First-principles data

crystal; symmetry; method; logarithmic derivative of the magnetic moment with respect to volume; bulk modulus B [GPa]; experiment
intermetallic V13Ga3; Amm2; r²SCAN; 3.74; 144; -
V4Zn; I4/mmm; r²SCAN; 3.88; 134; -
GdMo2Al4; I4/mmm; r²SCAN; 0.26; 138; -
Y2RuGeSi; C2/m; r²SCAN; -1.32; 104; -
manganese niobium sulfide Mn2NbS6; C2/m; r2SCAN+rVV10; 0.32; 32.4; -
intermetallic Ti5VAu2; P-4m2; r²SCAN; 3.20; 144; -
Ti5Si; Cmmm; r²SCAN; 2.93; 121; -
Fe2NiRuP2; Pmc21; r²SCAN; 1.16; 217; -
CoFeS4; P21/c; r²SCAN; 1.83; 130; -
calcium yttrium rhodium oxide Ca2YRhO6; P2_1/c; r²SCAN; 0.07; 150; -
SrFe4Sb12; Im-3; r²SCAN; 4.03; 71.6; bulk modulus = 91 GPa (filled skutterudite, 300 K, high-pressure synchrotron powder XRD)
intermetallic TiCo2Zn; Fm-3m; r²SCAN; 3.48; 144; -